DFT results

Formula; Symmetry; Method; Cell volume per atom [Å3/atom]; expt.
NiAl; P3m1, trigonal; EAM (force field); 12.5; NiAl (Pm-3m): volume 11.96 Å³/atom (diffraction)
rutile WO2; P42/mnm, tetragonal; DFT-PBEsol; 10.9; WO2 (P21/c): volume 11.09 Å³/atom (diffraction)
WC-type RuB; -; PET-OMat-S (machine-learned potential); 10.1; -
BaGa2Te4; Cccm; MACE-MPA-0 (machine-learned potential); 37.0; -
CuHg2BS4; C2; DFT-PBEsol; 18.8; -
Ag3InP2O8; C2/m, monoclinic; MACE-MPA-0 (machine-learned potential); 13.4; -
W3SeS4Te; Cm, monoclinic; r²SCAN+D3(BJ); 19.9; -
RbGdO2; R-3m, rhombohedral; DFT (r2SCAN); 17.7; volume 17.79 Å³/atom (diffraction)